DFT results

compound  symmetry  case  theory  remark  result  lab value
Mg3Zr2 intermetallic  R-3m  -  DFT (PBEsol)  -  lowest optical phonon frequency at Γ (imaginary shown as negative) 63.98 cm^-1  -
BP  P63/mmc  -  DFT (r2SCAN)  -  volume 10 A^3/atom  BP (F-43m): volume 11.68 Å³/atom (diffraction)
BiAgSeS  P3m1  -  hybrid DFT (HSE06)  -  mass density 6.783 g cm⁻³; average nearest-neighbour interatomic distance 2.674 Å; lattice parameter a 4.150 Å; c lattice constant 21.07 Å; mean distance d_avg of the 6 nearest atoms from the Bi site 2.893 Å  -
NaN3 (sodium nitride)  I4/mcm  -  vdW-DF-cx  -  heat of formation -0.3 eV atom⁻¹  NaN3 (R-3m): formation enthalpy 21.7 kJ/mol (298.15 K)
Ru2PtNi intermetallic  Cmmm  -  DFT (r2SCAN)  -  electron-phonon coupling parameter 0.717; average distance an electron travels between collisions at 300 K 3.258 nm  -
Ga5N2P2As  Imm2  -  r2SCANh  -  calculated direct gap Eg,dir 1.367 eV  -
AgZn2I5  P1  -  DFT (PBEsol)  doubtful: it relaxed to a cell whose proportions differ from the given one's by over 8%  direction-averaged optical dielectric constant 4.760; orientationally averaged refractive index in the long-wavelength limit 2.182  -
L12 Mn3Ge  -  +2.4% uniaxial strain along [001], other dimensions held  DFT (r2SCAN)  -  net magnetization 2.4 μB per atom  unstrained Mn3Ge (D0_22, I4/mmm): saturation moment per atom 0.23 μB (298 K, composition Mn3.4Ge)